Calculated properties

1. SrAg3 [R-3m, no. 166]: HSE06 atomic volume 25.9 Å^3/atom
2. Sn6H16O4P2 [P-1], +1.5% biaxial strain in the (100) plane, other dimensions held: r2SCAN effective mass of electrons 0.60 m_0
3. ordered Si0.5Ge0.5 [P-6m2, no. 187]: evGW0@r2SCAN computed minimum direct band gap 1.454 eV
4. Pb5HgS6 [C2/m, no. 12], +1.6% (001) biaxial strain, out-of-plane dimension fixed: r2SCAN effective mass of electrons 0.23 m_0
5. La3Ag2NiGa2Sn [Amm2, no. 38]: PBEsol computed band-gap energy 0.00 eV
6. Mg4SnSe5 [R-3m, no. 166], shear strain of +3.38% between the [0001] and [11-20] directions: r2SCAN0 computed band-gap energy 2.23 eV
7. hexagonal La2O3: PBEsol+D3(BJ) (remark: doubtful) hole effective mass (harmonic mean over directions) 1.471 m_0
8. Cd2Pb [Fm-3m, no. 225]: PBEsol formation energy per atom 0.18 eV atom⁻¹
9. ordered PbS0.25Te0.75 [R-3m, no. 166], +3% (0001) biaxial strain, out-of-plane dimension fixed: r2SCAN (remark: doubtful) hole effective mass (harmonic mean over directions) 0.210 m_0
10. Re3Pt [Pm-3m, no. 221], cell parameters taken from Mn3Pt: HSE06 density of electronic states g(E) within roughly 0.2 eV on either side of the Fermi level 0.468 states/eV per atom, ⟨v_F⟩ 8.160 10⁵ m/s
11. PbH4 [C2/c, no. 15], external pressure of 1 GPa: HSE06+D3 atomic volume 14.2 Å^3/atom
12. LiCoO2 [P63/mmc, no. 194]: mBEEF formation energy per atom -1.84 eV atom⁻¹ [experiment: LiCoO2 (R-3m): formation enthalpy = -679.6 kJ/mol (powder, 300 K)]
13. HfZr [P-6m2], +1% biaxial strain in the (0001) plane: r2SCAN atomic volume 23.2 Å^3/atom
14. CrAlF6 [Fm-3m, no. 225]: HSE06 net magnetization 0.38 μ_B/atom
15. Cs2PdO2 [Immm, no. 71]: BEEF-vdW G_VRH 18.84 GPa, Young's modulus (Voigt–Reuss–Hill average) 49.48 GPa, Poisson's ratio from the Hill-averaged bulk and shear moduli 0.313, longitudinal wave speed c_L in a polycrystal 3.340 km s⁻¹, speed of sound (shear waves, polycrystal) 1.743 km s⁻¹
16. ScCa2TaO6 [Fm-3m], on the lattice of ScPb2TaO6: HSE06 effective mass of electrons 0.56 m_0
17. InGa2TiP4 [P-42m, no. 111]: HLE17 maximum spin magnetic moment on a single atom 0.986 Bohr magnetons
18. Cu2HgTiS4 [I-42m, no. 121]: LDA computed band-gap energy 0.22 eV
19. Cr2BiTe6 [P-31m, no. 162], AFM stacking of FM (0001) layers: PBEsol density of electronic states g(E) within roughly 0.4 eV on either side of the Fermi level 0.436 states/eV per atom, maximum spin magnetic moment on a single atom 2.816 Bohr magnetons, energy relative to the FM-initialized state -46.23 meV per Cr atom
20. Sb3AsSe3 [R-3m, no. 166]: r2SCAN+D3(BJ) theoretical density 5.980 g/cm3, average nearest-neighbor distance ⟨d_NN⟩ 2.794 Å, cell parameter a 4.022 Å, c lattice constant 80.53 Å, average distance from the Se site to its first coordination shell 2.884 Å
21. Mg2Sc2Ta [I4/mmm, no. 139]: HSE06 density of electronic states g(E) within roughly 0.2 eV on either side of the Fermi level 0.619 states/eV per atom
22. LiGaMn2O6 [R3, no. 146], AFM stacking of FM (0001) layers: PBEsol+SOC net magnetization 0.00 μ_B/atom
23. ZnO [R3m, no. 160]: r2SCAN theoretical density 5.685 g/cm3, average nearest-neighbor distance ⟨d_NN⟩ 1.976 Å, cell parameter a 3.236 Å, c lattice constant 23.59 Å, ⟨d_NN⟩ (Zn site, 4-fold coordination) 1.976 Å [experiment: ZnO (P63mc): density = 5.61 g/cm³ (theoretical density)]
24. Ca2HfS4 [Pbam, no. 55]: PBEsol compression modulus 63 GPa
25. Nb2Mo2AgCu3 [P4mm, no. 99], +1.6% (001) biaxial strain, out-of-plane dimension fixed: PBEsol density of electronic states g(E) within roughly 0.2 eV on either side of the Fermi level 0.774 states/eV per atom, E(ε) − E(0) 9.012 meV atom⁻¹, average in-plane stress (tensile positive) 6.177 GPa
26. Mg3HfTi2Ag6 [Cmmm, no. 65], uniaxial strain ε = -2% along [100]: HSE06 net magnetization 0.28 μ_B/atom
27. NbReS3Se [P3m1]: r2SCAN+rVV10 density of electronic states g(E) within roughly 0.2 eV on either side of the Fermi level 0.632 states/eV per atom, spin polarisation near the Fermi level 38.97 %, maximum spin magnetic moment on a single atom 0.638 Bohr magnetons
28. C7H9NO6S [P-1]: LC-ωPBE computed band-gap energy 9.46 eV
29. Ti6C [P-31m, no. 162], cell parameters taken from Sc6C: PBEsol computed band-gap energy 0.00 eV
30. CoRhAl [P3m1, no. 156]: HSE06 density of electronic states g(E) within roughly 0.2 eV on either side of the Fermi level 0.325 states/eV per atom, spin polarisation near the Fermi level 12.09 %, maximum spin magnetic moment on a single atom 2.265 Bohr magnetons
31. Zn2SiAs3 [Cm, no. 8]: MACE-MPA-0 (machine-learned potential) (remark: without LO-TO splitting) top zone-centre optical mode 374 cm^-1
32. PdPt4Ni3 [I4/mmm, no. 139]: BEEF-vdW atomic volume 14.2 Å^3/atom